Computed values

compound, symmetry, system, theory, V/N [Å^3/atom], experiment
triclinic Ga2AlB3, P-1, -, DFT (r2SCAN), 12.7, -
ZrNiAg2, Pmmn, -, DFT (r2SCAN), 16.9, -
cubic Cr3Ga, Pm-3n, -, DFT (r2SCAN), 14.3, volume 12.58 Å³/atom (diffraction)
orthorhombic LiNi8Si2, Immm, -, DFT (r2SCAN), 10.7, -
monoclinic AlSiNSeF2, Pm, -, r²SCAN+rVV10, 15.1, -
cubic ScAg2Sn, Fm-3m, -, DFT (r2SCAN), 19.4, -
rhombohedral ScMoN2, R-3, -, DFT (r2SCAN), 11.0, -
orthorhombic SrFeSi2O6, Pbcn, -, r²SCAN+U, 11.9, -
orthorhombic Mg2MnWN4, Pmma, -, DFT (r2SCAN), 9.7, -
triclinic SrSc2SiO6, P-1, -, DFT (r2SCAN), 12.7, -
BaIr5B3, Fmmm, -, DFT (r2SCAN), 15.5, -
triclinic GeSb2S7, P-1, -, r²SCAN+rVV10, 25.7, -
rhombohedral La2Mg3Ge3, R-3m, -, DFT (r2SCAN), 24.2, -
TiFe2, P63/mmc, -, DFT (r2SCAN), 13.3, -
tetragonal Ta20B13, I4/mcm, no spin, DFT (r2SCAN), 12.7, -
Li10Hg2S7, Fmm2, -, HSEsol, 17.6, -
monoclinic TiWO5, P21/c, no spin, r²SCAN+rVV10, 11.1, -
Cs2BaTiSe5, P21, -, rev-vdW-DF2, 31.6, -
triclinic AgNiPS4, P1, -, r²SCAN+rVV10, 19.0, -
MnAlZrO5, P21/c, -, r²SCAN+U, 10.2, -
monoclinic niobium triselenide, P21/m, no spin, r²SCAN+rVV10, 21.4, -
Tl2Ca2O5, Cmc21, -, DFT (r2SCAN), 14.1, -
V3W5Cu2, P4mm, -, DFT (r2SCAN), 14.3, -
YMgCu4, F-43m, -, DFT (r2SCAN), 15.3, -